Simulation summary

RbNaO (rubidium sodium oxide) [R-3m, No. 166] by DFT-HSE06 => theoretical band-gap energy 1.5 eV
NaIrSe2 (sodium iridium selenide) [R3m, No. 160], cell parameters taken from NaIrS2 by DFT-PBEsol => theoretical band-gap energy 0.6 eV
LaRh3Ga2 [P6/mmm] by DFT-r2SCAN => theoretical band-gap energy 0.0 eV
Mg2CuAlSe4 (magnesium copper aluminum selenide) [I-42m, No. 121], (100) in-plane biaxial strain of -1.5% by AM05 => theoretical band-gap energy 1.5 eV
In2GeF4 [I4/mmm, No. 139] by DFT (LDA) => theoretical band-gap energy 1.3 eV
PbCdSSe [P3m1, No. 156], cell parameters taken from PbHgSSe by DFT-HSE06 => theoretical band-gap energy 2.0 eV
BaSrScAsO6 [F-43m, No. 216] by DFT-HSE06 => theoretical band-gap energy 5.0 eV
B3N2P [R32, No. 155] by r2SCAN+rVV10 => theoretical band-gap energy 2.0 eV
KAlS2 (potassium aluminum sulfide) [I-4m2, No. 119] by B3PW91 => theoretical band-gap energy 4.1 eV
VW2CN2 [C2], at 15 GPa by DFT-HSE06 => theoretical band-gap energy 0.0 eV
MgZn2O3 (magnesium zinc oxide) [Imm2, No. 44] by DD-r2SCANH => theoretical band-gap energy 4.1 eV [experimental value: MgZn2O3 (alloy, P63mc): band gap 3.99 eV (film, optical transmission)]
Pt-In compound PtIn4 [Pm-3m, No. 221], cell parameters taken from CoIn4 by SOGGA => theoretical band-gap energy 0.0 eV
Tc2As3P5 [P1, No. 1], cell parameters taken from Mn2As3P5 by AM05+U => theoretical band-gap energy 0.2 eV
YGaAs2 (yttrium gallium arsenide) [P-4m2, No. 115] by DFT-r2SCAN => theoretical band-gap energy 0.3 eV
Hf2W3CN4 [P3m1, No. 156] by DFT-r2SCAN => theoretical band-gap energy 0.0 eV
Ca-Ni-Cu compound CaNiCu2 [R3m, No. 160] by DFT-HSE06 => theoretical band-gap energy 0.0 eV
KTaO3 [Pm-3m], +3.6% shear strain between [001] and [110] by DFT-HSE06 => theoretical band-gap energy 3.5 eV [experimental value: unstrained KTaO3 (Pm-3m): band gap 3.5 eV (powder, diffuse reflectance)]
Zn-Au-Al compound ZnAu2Al [P4/mmm, No. 123], cell parameters taken from MgAu2Al by DFT (LDA) => theoretical band-gap energy 0.0 eV
AgCu2AsTe4 [I-42m], +0.8% biaxial strain in the (001) plane by DFT-HSE06 (remark: doubtful) => theoretical band-gap energy 0.3 eV
strontium metavanadate (SrV2O6) [C2/m, No. 12], (010) in-plane biaxial strain of +0.8% by mTASK => theoretical band-gap energy 3.4 eV
LaLu2Cu [P4mm] by DFT-HSE06 => theoretical band-gap energy 0.0 eV
InGaPSb [Pmm2], -1.5% uniaxial strain along [100] by DFT-HSE06 => theoretical band-gap energy 0.5 eV
SrBa3S4 (strontium barium sulfide) [Cmmm, No. 65] by DFT-HSE06 => theoretical band-gap energy 3.0 eV
CdZnPb2Sb4 (cadmium zinc lead antimonide) [I-4, No. 82] by DFT (LDA) => theoretical band-gap energy 0.0 eV
Ga2NP [R3m], -1.5% biaxial strain in the (0001) plane by DFT-HSE06 => theoretical band-gap energy 0.0 eV
BePb4S5 [R-3m] by DFT-PBEsol => theoretical band-gap energy 0.0 eV
K2InCl5 (potassium indium chloride) [C2, No. 5] by DFT-r2SCAN => theoretical band-gap energy 4.1 eV
NaScPb2O6 [R3], -0.5% biaxial strain in the (10-10) plane by HSE12s => theoretical band-gap energy 2.1 eV
CdHgS2 [I-42d] by DFT-PBEsol => theoretical band-gap energy 0.2 eV
NaCuC2 (sodium copper carbide) [P4/mmm, No. 123] by B3PW91 => theoretical band-gap energy 2.6 eV
Li3H2F [P-3m1, No. 164] by PBE0 => theoretical band-gap energy 6.1 eV
BaCdS2O8 [R-3, No. 148] by DFT-HSE06 => theoretical band-gap energy 6.5 eV